Computed values

LuTaO$_4$ (P2/c), [010] axis strained uniaxially by +2.4% | HSE06 | lattice constant a: 4.976 Å | lattice constant b: 5.814 Å | lattice constant c: 5.214 Å | density: 9.259 g/cm³ | mean distance to the nearest neighbour: 1.968 Å | shortest distance from Lu to its first shell of neighbours: 2.193 Å [experimental value: LuTaO4 (M'-type fergusonite, P2/a, P2/c): a = 5.237, b = 5.424, c = 5.058 Å (ceramic, P2/a setting, powder XRD, on the paper's own axes); unstrained LuTaO4 (phase not stated): density 9.75 g/cm³]